Computed values

| compound | space group | case | method | result | experimental value |
|---|---|---|---|---|---|
| TaSbO5 | P1 | P1 order with 67% unlike pairs | SevenNet-l3i5 (machine-learned potential) | shear modulus (Hill average) 72.62 GPa; Young's modulus (Hill average) 191.4 GPa; highest zone-centre vibration of the computed cell 946.6 cm⁻¹; Poisson's ratio (Hill average) 0.318; longitudinal speed of sound in a polycrystal 6.505 km/s; transverse speed of sound in a polycrystal 3.360 km/s | - |
| CrTiCN | Pmmm | - | MACE-MPA-0 (machine-learned potential) | shear modulus (Hill average) 116.4 GPa; Young's modulus (Hill average) 293.3 GPa; Poisson's ratio (Hill average) 0.260; longitudinal speed of sound in a polycrystal 7.837 km/s; transverse speed of sound in a polycrystal 4.462 km/s; elastic Debye temperature 711.5 K | - |
| KLaV2O6 | P4/mmm | - | MACE-MPA-0 (machine-learned potential) | shear modulus (Hill average) 71.35 GPa; Young's modulus (Hill average) 188.0 GPa; elastic constant C11 239.3 GPa; elastic constant C12 133.9 GPa; elastic constant C13 135.6 GPa; elastic constant C33 259.4 GPa | - |
| cubic RbPbI3 | Pm-3m | - | MACE-MPA-0+D3(BJ) (machine-learned potential) | shear modulus (Hill average) 6.41 GPa; Young's modulus (Hill average) 17.16 GPa; elastic constant C11 40.79 GPa; elastic constant C12 6.19 GPa; elastic constant C44 2.80 GPa; Poisson's ratio (Hill average) 0.339 | - |
| Y2TaNbO8 | C2 | - | MACE-MPA-0 (machine-learned potential) | shear modulus (Hill average) 62.74 GPa; Young's modulus (Hill average) 164.0 GPa; Poisson's ratio (Hill average) 0.307; longitudinal speed of sound in a polycrystal 5.982 km/s; transverse speed of sound in a polycrystal 3.158 km/s; elastic Debye temperature 449.9 K | - |
| Co3Pd5Ni2 | P3m1 | - | SevenNet-l3i5 (machine-learned potential) | shear modulus (Hill average) 61.15 GPa; Young's modulus (Hill average) 165.6 GPa; elastic constant C11 269.7 GPa; elastic constant C12 158.1 GPa; elastic constant C13 124.2 GPa; elastic constant C33 349.0 GPa | - |
| InGaPSb | R3m | - | GGA-PBE | shear modulus (Hill average) 29.77 GPa; Young's modulus (Hill average) 74.81 GPa; elastic constant C11 96.87 GPa; elastic constant C12 31.67 GPa; elastic constant C13 24.68 GPa; elastic constant C33 105.2 GPa | - |
| Na2TaNbO6 | R3 | - | GGA-PBEsol | shear modulus (Hill average) 66.20 GPa; Young's modulus (Hill average) 169.4 GPa; elastic constant C11 236.4 GPa; elastic constant C12 74.16 GPa; elastic constant C13 77.34 GPa | - |
| InGa2P3 | I-4m2 | - | GFN1-xTB (tight binding) | shear modulus (Hill average) 34.92 GPa; Young's modulus (Hill average) 90.21 GPa; elastic constant C11 123.8 GPa; elastic constant C12 35.37 GPa; elastic constant C13 56.23 GPa; elastic constant C33 106.0 GPa | - |
| Co3PdGeSi3 | R3 | - | MACE-MPA-0 (machine-learned potential) | shear modulus (Hill average) 76.89 GPa; Young's modulus (Hill average) 204.3 GPa; elastic constant C11 300.4 GPa; elastic constant C12 143.9 GPa; elastic constant C13 141.1 GPa; elastic constant C33 333.0 GPa | - |
| InGaTe2 | P-6m2 | - | SevenNet-l3i5+D3(BJ) (machine-learned potential) | shear modulus (Hill average) 10.54 GPa; Young's modulus (Hill average) 27.92 GPa; elastic constant C11 54.85 GPa; elastic constant C12 25.93 GPa; elastic constant C13 15.10 GPa; elastic constant C33 31.32 GPa | - |
| SnTe | R-3m | in the GeTe lattice | GGA-PBEsol | shear modulus (Hill average) 33.99 GPa; Young's modulus (Hill average) 90.90 GPa; Poisson's ratio (Hill average) 0.337; longitudinal speed of sound in a polycrystal 4.255 km/s; transverse speed of sound in a polycrystal 2.108 km/s; elastic Debye temperature 235.6 K | unstrained SnTe (Fm-3m): shear modulus = 20.8 GPa (isotropic average of measured elastic constants), Young's modulus = 51.2 GPa (ultrasonic pulse echo), Poisson's ratio = 0.267 (isotropic average of measured elastic constants), longitudinal speed of sound = 3250 m/s, or 3.25 km/s (ultrasonic pulse echo), transverse speed of sound = 1838 m/s, Debye temperature = 139 K (high-temperature constant value) |